crystal, space group, system, method, cell volume per atom [Å³/atom], measured
zirconium trisulfide, Cmcm, -, SevenNet-l3i5+D3(BJ) (machine-learned potential), 20.7, -
Pd₅Ti₃, P4/mmm, -, SOGGA, 14.9, -
SnPb₃S₄, C2/c, uniaxial strain ε = -1.5% along [001], r2SCAN meta-GGA, 26.0, -
FePd₃Co₂, Pmm2, uniaxial strain ε = -1.5% along [001], MACE-MPA-0 (machine-learned potential), 13.6, -
RhW₅, P4/mmm, -, DFT (PBEsol), 15.4, -
OsRu₃Te₄Se₄, C2/m, -, r2SCAN meta-GGA, 21.0, -
SC16 gallium(III) arsenide, -, uniaxial strain ε = -4.5% along [111], r2SCAN meta-GGA, 20.5, unstrained GaAs (F-43m): volume = 22.59 Å³/atom (diffraction)
In₂AlPdRh₂Zr₃, Amm2, biaxially strained by +2% in the (001) plane, r2SCAN meta-GGA, 18.9, -
PtCo₃Fe, P2₁/m, pressurized to 12 GPa, PET-OMat-S (machine-learned potential), 10.9, -
Bi₂TiHf₃As₂, P-6m2, -, DFT (PBEsol), 21.2, -
GaAlSr₆O₂, P4/mmm, "ordering with P4/mmm symmetry, 67% of pairs unlike", PET-OMat-S (machine-learned potential), 27.6, -
NbNaCs₂OF₅, I4mm, uniaxial strain ε = -0.5% along [110], r2SCAN meta-GGA, 17.4, -
PtMn₃, P-4m2, -, DFT (PBEsol), 12.6, PtMn3 (Pm-3m): volume = 14.08 Å³/atom (diffraction)
Rb2Li4Ac2BiSb3, Cm, -, SOGGA, 31.1, -
AlTi₄N₃, P6₃/mmc, biaxially strained by +1.2% in the (0001) plane, DFT (PBEsol), 11.3, unstrained AlTi4N3 (P63/mmc): volume = 11.33 Å³/atom (diffraction)
β-brass (CuZn), Pm-3m, -0.75% biaxial strain in the (111) plane, WC, 12.3, unstrained CuZn (Pm-3m): volume = 12.77 Å³/atom (diffraction)